DFT results

Within PET-OMat-S (machine-learned potential), the Ti-Hf-Nb-In compound Ti6HfNb2In3 (Cmmm, no. 65) (-1.2% isotropic strain within the (001) plane) (remark: without LO-TO splitting) is found to have a highest Γ-point phonon frequency of 245 1/cm. Within HSE06, MnIn (P6/mmm) (remark: without LO-TO splitting) is found to have a highest Γ-point phonon frequency of 231 1/cm. Cs4 In4 Po1 Te3 (I4mm, no. 107) was studied in PET-MAD-S 1.6 (machine-learned potential) (remark: without LO-TO splitting), where its highest Γ-point phonon frequency equals 94 1/cm. Within PET-OMat-S (machine-learned potential), the hafnium cobalt germanide HfCoGe2 (P4/nmm, no. 129) (+3% isotropic strain within the (110) plane) (remark: without LO-TO splitting) is found to have a highest Γ-point phonon frequency of 287 1/cm. Within r2SCAN, Ge5 S2 Sn1 Te4 (Cm, no. 8) (remark: without LO-TO splitting) is found to have a highest Γ-point phonon frequency of 224 1/cm. h-W2N3 was studied in rVV10 (remark: without LO-TO splitting), where its highest Γ-point phonon frequency equals 673 1/cm. the calcium lanthanum lithium sulfide CaLaLiS3 (C2/m, no. 12) (in the unit cell of CaYLiS3) was studied in PBEsol (remark: without LO-TO splitting), where its highest Γ-point phonon frequency equals 414 1/cm. BaCuInSn2 (Imm2) was studied in PBEsol (remark: without LO-TO splitting), where its highest Γ-point phonon frequency equals 178 1/cm. the Cr-Mo-Co compound CrMoCo8 (P4/m, no. 83) was studied in PBEsol (remark: doubtful; without LO-TO splitting), where its highest Γ-point phonon frequency equals 279 1/cm. the zinc tin selenide ZnSnSe (P3m1, no. 156) (in the unit cell of HgSnSe) was studied in HSE06 (remark: without LO-TO splitting), where its highest Γ-point phonon frequency equals 144 1/cm. Within GAM, delta-AuSn (P63/mmc) (+1% uniaxial strain along [0001]) (remark: without LO-TO splitting) is found to have a highest Γ-point phonon frequency of 116 1/cm. Ca3 I3 P1 (Pmm2, no. 25) was studied in PET-MAD-S 1.6+D3(BJ) (machine-learned potential) (remark: without LO-TO splitting), where its highest Γ-point phonon frequency equals 302 1/cm. F3 H1 Li4 (Pm-3m, no. 221) was studied in LDA (remark: without LO-TO splitting), where its highest Γ-point phonon frequency equals 1004 1/cm. ThCr2Si2-type SrRh2As2 (uniaxial strain ε = +2.4% along [001]) was studied in PBEsol (remark: without LO-TO splitting), where its highest Γ-point phonon frequency equals 255 1/cm. Within PET-OMat-S (machine-learned potential), the calcium tungsten oxide CaWO4 (I4_1/a, no. 88) (remark: without LO-TO splitting) is found to have a highest Γ-point phonon frequency of 854 1/cm. In the lab, it shows a highest zone-centre phonon of 911 cm⁻¹ (room-temperature Raman scattering). Within MACE-MPA-0 (machine-learned potential), B33 NiTi (Cmcm, no. 63) (-1% isotropic strain within the (001) plane) (remark: without LO-TO splitting) is found to have a highest Γ-point phonon frequency of 218 1/cm.